First-principles data

[PET-OMat-S (machine-learned potential)] Cu₅FeSe₆ in No. 156, biaxial ε_∥ = +3%, (0001) plane: volume = 20.8 Å3/atom
[PBE] CsCl-type lead monotelluride: volume = 31.6 Å3/atom; vs measured: PbTe (Fm-3m): volume 33.61 Å³/atom (298 K, diffraction)
[PBE] CoCu3 in Cmmm: average DOS within approximately ±0.2 eV of the Fermi level = 0.683 states/eV per atom, spin polarisation of the electronic states near the Fermi level = -48.57 %, highest spin magnetic moment among all atomic sites = 1.380 μB
[PBEsol] TiVO₄ in No. 109: volume = 10.0 Å3/atom
[PBE] Na₂SbNbO₆ in No. 123: E_f = -2.01 eV atom⁻¹
[PBE+D3(BJ)] Ga2Al2P3As in Pm, +2.4% biaxial strain in the (100) plane: m_h* (harmonic average over directions) = 0.252 m0, strain energy per atom = 13.43 meV/atom, mean in-plane normal stress in the tension-positive convention = 4.117 GPa
[revPBE] layered lithium cobalt dioxide in No. 166, uniaxial strain ε = +4.5% along [0001]: strain energy per atom = 9.566 meV/atom, uniaxial stress (tension positive) = 8.318 GPa
[PBEsol] ordered Ga₀.₅Al₀.₅P in No. 156: ρ_calc = 3.247 g cm⁻³, mean nearest-neighbour distance = 2.359 Å, length of lattice vector a = 3.847 Å, c lattice constant = 6.332 Å, mean bond length between the P site and its 4 nearest neighbours = 2.362 Å
[LDA] IrRhCo₂ in No. 166: average DOS within approximately ±0.2 eV of the Fermi level = 1.488 states/eV per atom, average band velocity magnitude at E_F = 3.415 10⁵ m/s, spin polarisation of the electronic states near the Fermi level = -17.18 %, highest spin magnetic moment among all atomic sites = 1.712 μB
[PBEsol] MnFe2Ni5 in C222: average DOS within approximately ±0.2 eV of the Fermi level = 0.944 states/eV per atom, spin polarisation of the electronic states near the Fermi level = -37.76 %, highest spin magnetic moment among all atomic sites = 2.905 μB
[PBE] LaPt₂GeSn in No. 25: average DOS within approximately ±0.2 eV of the Fermi level = 0.584 states/eV per atom
[PET-MAD-S 1.6+D3(BJ) (machine-learned potential)] InBNAs in No. 187: E_f = 0.32 eV atom⁻¹